Computed values

compound & symmetry & theory & volume [Å³ per atom] & observed \\
\hline
CdMnSnO$_{4}$ & P4$_{1}$22 & HSE & 13.2 & - \\
Li3Cu6Al & P21/m & GGA-PBEsol & 12.2 & - \\
Sb24BAs7S48 & Cm & r²SCAN & 25.4 & - \\
Si2Se & P2/c & r2SCAN+rVV10 & 22.2 & - \\
DyZrSb & I4/mmm & r²SCAN & 25.2 & - \\
Gd$_{3}$SnO & Pm$\bar{3}$m & r²SCAN & 22.6 & - \\
Zn$_{2}$InPN$_{4}$ & Pc & r2SCAN+rVV10 & 11.5 & - \\
BaRh$_{2}$B$_{2}$ & I4/mmm & r²SCAN & 17.5 & volume 17.24 Å³/atom (diffraction) \\
Y$_{2}$Hf$_{2}$N$_{3}$ & R$\bar{3}$m & r²SCAN & 15.1 & - \\
Ag$_{2}$SnSe$_{2}$S & Cmc2$_{1}$ & r2SCAN+rVV10 & 26.0 & - \\
Ni2PtGa & P4/mmm & r²SCAN & 12.5 & - \\
Ca$_{5}$Sn$_{2}$ & Cccm & r²SCAN & 32.5 & - \\